Within PET-MAD-S 1.6+D3(BJ) (machine-learned potential), CH2ClI (Pna2_1, No. 33) is found to have a lowest optical phonon at the zone centre (negative if imaginary) of 10.88 cm⁻¹.
K2NiPbO4 (P2/m, No. 10) (↑↓↑↓ spin stacking of (100) planes) was studied in HISS, where its largest spin moment on one atom equals 1.780 μB.
Within r2SCAN, MgY2Ni4Ge3 (P-4m2, No. 115) is found to have a computed band gap of 0.0 eV.
Within LDA, TaNi4 (R-3m) (remark: doubtful: it includes the strain energy of another functional's geometry) is found to have a formation energy of 0.2 eV per atom.
Within LDA+U, FeBi3O7 (C2221) (remark: not the ground state) is found to have a magnetic moment of 0.3 μB per atom.
Within rev-vdW-DF2, Sb8Te3 (R-3m) is found to have a computed band gap of 0.0 eV.
CuPN2 (I-42d, No. 122) ((100) biaxial strain, ε = -0.8%) was studied in HSE06, where its computed band gap equals 3.3 eV.
Within rev-vdW-DF2, hafnium triselenide (P2_1/m, No. 11) (uniaxially strained by +1% along [100]) is found to have an energy relative to the unstrained cell of 0.630 meV/atom and a uniaxial stress, positive in tension of 0.962 GPa.
Within PET-OMat-S (machine-learned potential), lithium orthoantimonate (I4/mmm, No. 139) is found to have a volume of 10 Å³ per atom. Experiment gives Li3SbO4 (P2/c) a volume of 9.49 Å³/atom (293 K, diffraction).
Within PBEsol, OsTlBr6 (R-3m, No. 166) is found to have a density of 6.101 g/cm³, a mean distance to the nearest neighbour of 2.568 Å, a lattice constant a of 9.924 Å, a lattice constant c of 8.368 Å and a mean distance from the Br site to its first shell of neighbours of 2.449 Å.
BaAgAl6 (P4/mmm) was studied in PET-OMAD-S (machine-learned potential), where its volume equals 21 Å³ per atom.
Ni2Cu4Al9 (P-3m1, No. 164) was studied in LDA, where its density of states within about 0.4 eV of the Fermi level equals 0.241 states/eV per atom.
Within MACE-MPA-0 (machine-learned potential), CuInSn2O6 (R3, No. 146) is found to have a lowest optical phonon at the zone centre (negative if imaginary) of 78.98 cm⁻¹.
Hf8In (I4/mmm) (on the lattice of Ti8In) was studied in mBEEF, where its computed band gap equals 0.0 eV.
KNaTa2O6 (Amm2) was studied in r2SCAN (remark: doubtful), where its electron effective mass equals 0.42 electron masses.
U2CoS5 (C2/c, No. 15) was studied in PET-OMat-S (machine-learned potential), where its volume equals 19 Å³ per atom.